Calculated properties

AgGaAl2S5 in P21; HSE06; computed Eg^dir 3.08 eV; theoretical density 3.32 g/cm3; decomposition energy (negative if stable) 47 meV/atom
beta-MgMoO4 in C2/m; HSE06; computed Eg^dir 5.22 eV; computed electronic band gap Eg with SOC included 5.18 eV [measured: band gap = 4.97 eV (single crystal, optical absorption edge), optical gap = 4.97 eV (the energy at which the edge's Urbach tails converge, from 100 to 500 K, by optical absorption, on a single crystal)]
MoTe₂ (molybdenum telluride) in R3m; HSE06+D3; computed Eg^dir 1.66 eV; computed electronic band gap Eg with SOC included 0.88 eV; theoretical density 8.43 g/cm3; decomposition energy (negative if stable) 8 meV/atom [measured: MoTe2 (2H): band gap = 1.0 eV (approximate value); MoTe2 (P63/mmc): density = 7.7 g/cm³; MoTe2 (P63/mmc): smallest direct gap = 1.03 eV (room-temperature photoluminescence)]
Ag₂Pt₃HfSe₆ (silver platinum hafnium selenide) in P3̄m1; HSE06; computed Eg^dir 0.74 eV
SrMnSiO₅ in C2/c; HSE06; computed Eg^dir 3.11 eV
Sc₂Ga₄O₉ (scandium gallium oxide) in P3̄c1; HSE06; computed Eg^dir 5.67 eV; computed electronic band gap Eg with SOC included 5.53 eV
AlMo(PO₄)₃ in R3̄; HSE06; computed Eg^dir 2.89 eV
Sr₂CuO₂Cl in R3̄m; HSE06; computed Eg^dir 4.28 eV; computed electronic band gap Eg with SOC included 4.14 eV
La₄Mn₃O₁₂ (lanthanum manganese oxide) in P2₁/c; HSE06; computed Eg^dir 3.58 eV
LaAlO₃ (lanthanum aluminum oxide) in Imma; HSE06; computed Eg^dir 5.20 eV [measured: LaAlO3 (perovskite, R-3c): band gap = 5.6 eV]
NaSbS₂ in P1; HSE06; computed Eg^dir 2.60 eV; computed electronic band gap Eg with SOC included 2.45 eV; theoretical density 3.44 g/cm3; decomposition energy (negative if stable) 21 meV/atom [measured: NaSbS2 (alloy, Fm-3m): smallest direct gap = 2.0 eV (film, optical absorption); NaSbS2 (monoclinic, C2/c): band gap = 1.73 eV (powder, 300 K, UV-Vis diffuse reflectance); NaSbS2 (β, NaCl type, high-temperature modification, Fm-3m): density = 3.6 g/cm³ (X-ray density)]
CuAl₅Te₈ (copper aluminum telluride) in C2; HSE06; computed Eg^dir 1.64 eV; computed electronic band gap Eg with SOC included 1.46 eV